Simulation summary

Within GGA-PBE, ordered Hf0.5Zr0.5C in P4/mmm (1/1 superlattice) is found to have a V/N of 12.8 Å^3/atom. Within Stillinger-Weber (force field), zinc-blende ZnS (ε_[001] = -3%, uniaxial) is found to have a V/N of 19.6 Å^3/atom. As measured, unstrained ZnS (F-43m) has a volume of 19.09 Å³/atom (diffraction). Within PET-MAD-S 1.6 (machine-learned potential), alpha-B in R-3m (at 2.5 GPa) is found to have a V/N of 7.0 Å^3/atom. In experiments on B (R-3m) at ambient pressure, the volume is 7.32 Å³/atom (diffraction). Within LDA, L12 TiIr3 in Pm-3m is found to have a V/N of 13.8 Å^3/atom. In the lab, it shows a volume of 14.21 Å³/atom (diffraction). Within GGA-PBEsol, hexagonal Laves phase ScOs2 is found to have a V/N of 16.3 Å^3/atom. CaNiH3 in Pm-3m was studied in MACE-MPA-0 (machine-learned potential), where its V/N equals 8.9 Å^3/atom. Experimentally, CaNiH3 (Pm-3m) has a volume of 8.96 Å³/atom (diffraction). Within GGA-PBE, Cd2SeTe in R3m is found to have a V/N of 32.7 Å^3/atom. Within GGA-PBEsol, yttrium platinum antimonide in F-43m is found to have a V/N of 23.2 Å^3/atom. Experiment gives it a volume of 23.05 Å³/atom (diffraction). Within GGA-PBE, CuAl2 in P-3m1 is found to have a V/N of 14.8 Å^3/atom. Experimentally, CuAl2 (I4/mcm) has a volume of 14.96 Å³/atom (diffraction). O3-type sodium cobalt oxide (at p = 2.5 GPa) was studied in PET-OMAD-S (machine-learned potential), where its V/N equals 9.1 Å^3/atom. Within PET-MAD-S 1.6 (machine-learned potential), Li2GeN2 in I4/mmm is found to have a V/N of 14.6 Å^3/atom. α-elemental tin in Fd-3m (at p = 6 GPa) was studied in GGA-PBE, where its V/N equals 32.4 Å^3/atom. In the lab, Sn (Fd-3m) at ambient pressure shows a volume of 34.19 Å³/atom (diffraction). Within LDA, Ge2O in P-3m1 is found to have a V/N of 13.8 Å^3/atom. Within GGA-PBEsol, AlMo in Cmmm is found to have a V/N of 14.9 Å^3/atom. ordered Mg0.5Zn0.5O in R-3m (ε_[1-100] = -1.6%, uniaxial) was studied in LDA, where its V/N equals 9.1 Å^3/atom. B2 VRu in Pm-3m was studied in MACE-MPA-0 (machine-learned potential), where its V/N equals 13.6 Å^3/atom. As measured, VRu (Pm-3m) has a volume of 13.50 Å³/atom (diffraction). Within PET-OMAD-S (machine-learned potential), YCo3B2 in P6/mmm is found to have a V/N of 10.5 Å^3/atom. When YCo3B2 (P6/mmm) is measured, the volume is 11.11 Å³/atom (diffraction). Within PET-OMAD-S (machine-learned potential), Na4IF3 in Pm-3m is found to have a V/N of 20.0 Å^3/atom. Within PET-OMAD-S (machine-learned potential), InSc2N3 in P3m1 is found to have a V/N of 14.6 Å^3/atom. Within r²SCAN, lanthanum aluminum germanide in I4_1md (at p = 0.5 GPa) is found to have a V/N of 23.4 Å^3/atom. When LaAlGe (I41md) at ambient pressure is measured, the volume is 23.23 Å³/atom (diffraction). Within GGA-PBEsol, GaBP2 in P-4m2 (at 3 GPa) is found to have a V/N of 15.1 Å^3/atom. BeZnS2 in P-4m2 was studied in MACE-MPA-0 (machine-learned potential), where its V/N equals 17.2 Å^3/atom. B6Sb5As in Cm was studied in GGA-PBEsol, where its V/N equals 17.2 Å^3/atom. Within GGA-PBEsol, NaCl-type magnesium selenide is found to have a V/N of 20.2 Å^3/atom. Within GGA-PBEsol, ordered AlP0.5Sb0.5 in R-3m is found to have a V/N of 19.3 Å^3/atom. sodium trifluorozincate in Pm-3m was studied in GGA-PBE, where its V/N equals 13.3 Å^3/atom. As measured, NaZnF3 (Pnma) has a volume of 11.72 Å³/atom (293 K, diffraction). Within GGA-PBEsol, CsAu3Se2 in P-3m1 is found to have a V/N of 29.6 Å^3/atom. In the lab, CsAu3Se2 (P-3m1) shows a volume of 29.64 Å³/atom (diffraction). face-centered tetragonal indium metal (ε_[100] = +1%, uniaxial) was studied in GGA-PBEsol, where its V/N equals 25.6 Å^3/atom. In experiments on unstrained In (I4/mmm), the volume is 26.14 Å³/atom (diffraction). Within PET-OMAD-S (machine-learned potential), alpha-CsCl in Pm-3m (at 1.5 GPa) is found to have a V/N of 31.3 Å^3/atom. Measurements on CsCl (Pm-3m) at ambient pressure find a volume of 34.84 Å³/atom (diffraction). ordered Zn0.5Cd0.5Te in P-4m2 was studied in GGA-PBEsol, where its V/N equals 31.0 Å^3/atom. Within PET-OMAD-S (machine-learned potential), delafossite LaCuO2 in R-3m is found to have a V/N of 18.0 Å^3/atom. Experimentally, it has a volume of 18.10 Å³/atom (diffraction). Within r²SCAN, wurtzite cadmium monosulfide in P6_3mc is found to have a V/N of 25.4 Å^3/atom. Experimentally, CdS (P63mc) has a volume of 25.12 Å³/atom (diffraction).